First-principles data

- Ag2SnBr6 in Fm-3m: r2SCAN+D3(BJ) theoretical smallest direct gap 1.175 eV
- ZnF2 in Fm-3m: HSE06@PBE theoretical smallest direct gap 6.445 eV; vs experimental value: ZnF2 (P42/mnm): band gap = 7.0 eV
- YGaN2 in P3m1, lattice parameters set to InGaN2 values: GW (G0W0 from PBEsol) theoretical smallest direct gap 2.533 eV
- Ga5InAs6 in P3m1: r2SCAN0 theoretical smallest direct gap 1.780 eV
- α-cristobalite SiO2: HSEsol theoretical smallest direct gap 7.289 eV; vs experimental value: SiO2 (P42/mnm): optical gap = 8.75 eV (single crystal, 290 K, optical absorption threshold)
- TiPtS4 in C2/m: LDA (remark: doubtful: the gap is so narrow that the bands may be crossed or inverted) theoretical smallest direct gap 0.385 eV
- K2SeBr6 in Fm-3m: HSE06@PBE theoretical smallest direct gap 2.856 eV
- MgZnO2 in Cm: r2SCAN theoretical smallest direct gap 2.555 eV; vs experimental value: MgZnO2 (alloy, P63mc): band gap = 4.5 eV (film)
- LiZnP in F-43m: r2SCAN+rVV10 theoretical smallest direct gap 2.193 eV
- AlB2N3 in P63mc, +0.5% biaxial strain in the (0001) plane: GW (G0W0 from PBEsol) theoretical smallest direct gap 6.769 eV
- AlBN2 in P3m1, -3.6% (0001) biaxial strain, out-of-plane dimension fixed: GW (G0W0 from PBE) theoretical smallest direct gap 6.703 eV
- HgBe3S2Se2 in Pmm2, (010) in-plane biaxial strain of -1%: r2SCAN theoretical smallest direct gap 1.838 eV
- cubic PbTiO3 in Pm-3m: RPBE theoretical smallest direct gap 1.705 eV
- zinc-blende GaN in F-43m: GW (G0W0 from LDA) theoretical smallest direct gap 2.725 eV; vs experimental value: band gap = 3.3 eV (zincblende, 0 K)
- TiSiN2O in Cc, (001) in-plane biaxial strain of +2.4%: PBEsol theoretical smallest direct gap 2.376 eV
- TeSe2 in P4_32_12, +2% (110) biaxial strain, out-of-plane dimension fixed: HSE03 (remark: doubtful: the step to a band edge, which was taken from another method's bands, may not hold here) theoretical smallest direct gap 1.425 eV